Calculations on hexagonal yttrium oxide(0001) (space group P-3m1) (17.4 Å thick layer) with optB88-vdW yield an electron affinity χ of 2.11 eV. Experimentally, Y2O3 (Ia-3) has an electron affinity of 1.84 eV.
With PBEsol, we obtain for W on the Zr site (WZr) (site 2 of 2) in HfZr3N4 (space group R-3m) (substitution level 1/12) an energy of substitution of 3.81 eV.
Calculations on an isolated sheet of skippenite (Bi2Se2Te) (2-layer-thick film) with PBE+D3(BJ) yield a calculated band-gap energy of 0.72 eV. In experiments on bulk Bi2Se2Te (alloy, R-3m), the band gap is 0.25 eV (ARPES at 10-80 K).
With AM05, we obtain for fcc nickel an average DOS within approximately ±0.4 eV of the Fermi level of 1.610 states/eV per atom, a spin polarisation of the electronic states near the Fermi level of -66.84 % and a largest atomic spin magnetic moment of 0.636 μ_B. When it is measured, the ordered moment is 0.62 μB (for Ni, neutron scattering).
With r²SCAN, we obtain for AgTlTe(010) (space group Pnma) (9.9 Å thick layer) (remark: doubtful: the cells may differ in a second way, such as a distortion that only some of them made, so their differences needn't come from the stated change) an electron affinity χ of 3.37 eV.
Calculations on Na2TaNbO6 (space group R3) with PBE yield an average volume per atom of 12.3 A^3/atom.
With GFN1-xTB (tight binding), we obtain for an isolated sheet of Zr2TiSe6 an ω_max(Γ) of the simulation cell of 237.4 cm^-1.
Calculations on N substituting for O in NaReO4 (space group I41/a) (12.5% N) with r²SCAN yield an a-axis lattice constant of 5.320 angstrom, a cell length c of 11.74 angstrom, an avg. dopant–NN distance of 1.799 angstrom and a change in cell volume per atom of 0.835 %.
With rev-vdW-DF2, we obtain for an isolated sheet of gray arsenic (2-layer-thick film) an electron affinity χ of 4.34 eV.
Calculations on the neutral Sn vacancy (VSn) (site 1 of 6) in Sn3GeO8 (space group Pmm2) (cell size N_atoms = 24) with PBE yield a M_tot per cell of 3.993 μ_B and a largest atomic spin magnetic moment of 0.583 μ_B.
Calculations on PbSnS2(10-10) (space group R-3m) (4.8 Å thick layer) with PBE yield a surface energy γ of 0.19 J m-2.
With vdW-DF-cx, we obtain for body-centered cubic tungsten(110) (6.7 Å thick layer) (remark: doubtful: it includes the strain energy of another functional's geometry) a surface energy γ of 3.85 J m-2. Experimentally, W (bcc, Im-3m) has a mean surface energy of 2.8 J/m².